Calculated properties

Task: estimate the r²SCAN result for Ru2Os4Ir (space group P63/mmc).
Answer: shear modulus 241 GPa and elastic modulus (E) 601 GPa

Task: estimate the r²SCAN result for MgZr3Tc8 (space group P3m1, #156).
Answer: shear modulus 46 GPa and elastic modulus (E) 129 GPa

Task: estimate the r2SCAN+rVV10 result for LaBi6Se2 (space group P-3m1).
Answer: shear modulus 8 GPa and elastic modulus (E) 23 GPa

Q: What does r2SCAN+rVV10 give for MgHgCd (space group I4mm, #107)?
A: The shear modulus is 17 GPa and the elastic modulus (E) is 46 GPa.

Task: estimate the r²SCAN result for ZrNbC2 (space group R-3m, #166).
Answer: shear modulus 198 GPa and elastic modulus (E) 477 GPa
In experiments on Zr0.5Nb0.5C (alloy, Fm-3m), the Young's modulus is 451 GPa (before irradiation).

Q: What does r²SCAN give for VSi2 (space group F222)?
A: The shear modulus is 148 GPa and the elastic modulus (E) is 353 GPa.
In the lab, VSi2 (P6222) shows a shear modulus of 147.9 GPa (single crystal, Hill average of measured single-crystal elastic constants) and a Young's modulus of 342.6 GPa (single crystal, Hill average of measured single-crystal elastic constants).

Task: estimate the PBEsol result for PrNi2AlSi2 (space group Cmmm, #65).
Answer: shear modulus 79 GPa and elastic modulus (E) 199 GPa

Q: What does r²SCAN give for magnesium hexafluorotitanate (space group R-3, #148)?
A: The shear modulus is 31 GPa and the elastic modulus (E) is 58 GPa.

Q: What does r2SCAN+rVV10 give for K2CdZnP2 (space group Pmma, #51)?
A: The shear modulus is 27 GPa and the elastic modulus (E) is 66 GPa.

Q: What does r²SCAN give for MgBe3Te4 (space group I-42m, #121)?
A: The shear modulus is 30 GPa and the elastic modulus (E) is 75 GPa.

Task: estimate the r²SCAN result for Ac4IrCSeI (space group P3m1, #156).
Answer: shear modulus 20 GPa and elastic modulus (E) 53 GPa

Task: estimate the r2SCAN+rVV10 result for Li3PSe4 (space group Pmn21).
Answer: shear modulus 11 GPa and elastic modulus (E) 30 GPa

Q: What does r2SCAN+U give for LiCoSiO4 (space group C2, #5)?
A: The shear modulus is 26 GPa and the elastic modulus (E) is 70 GPa.

Task: estimate the r2SCAN+rVV10 result for TiRuP (space group P-62m, #189).
Answer: shear modulus 112 GPa and elastic modulus (E) 292 GPa

Task: estimate the r²SCAN result for LiScRhH6 (space group F-43m, #216).
Answer: shear modulus 43 GPa and elastic modulus (E) 108 GPa

Task: estimate the r²SCAN result for Dy2WO6 (space group C2/c, #15).
Answer: shear modulus 56 GPa and elastic modulus (E) 149 GPa

Task: estimate the r²SCAN result for Ta9Co8CuGa2Ge7 (space group I-4m2, #119).
Answer: shear modulus 110 GPa and elastic modulus (E) 278 GPa

Task: estimate the r2SCAN+U result for ZnCrRhO4 (space group P4122, #91).
Answer: shear modulus 67 GPa and elastic modulus (E) 181 GPa

Task: estimate the r²SCAN result for La2ZnO4 (space group Pnma, #62).
Answer: shear modulus 39 GPa and elastic modulus (E) 103 GPa

Q: What does r²SCAN give for Hf2TiPt3Zn3 (space group P63/mmc, #194)?
A: The shear modulus is 52 GPa and the elastic modulus (E) is 140 GPa.

Task: estimate the r²SCAN result for Mg2AgB3 (space group P-3m1).
Answer: shear modulus 81 GPa and elastic modulus (E) 197 GPa

Task: estimate the r2SCAN+U result for Ni2MnO4 (space group Cmmm, #65).
Answer: shear modulus 85 GPa and elastic modulus (E) 215 GPa

Q: What does r²SCAN give for perovskite KCuF3 (space group I4/mcm)?
A: The shear modulus is 31 GPa and the elastic modulus (E) is 81 GPa.

Q: What does r²SCAN give for Ca3ErO4 (space group Pm-3m, #221)?
A: The shear modulus is 91 GPa and the elastic modulus (E) is 224 GPa.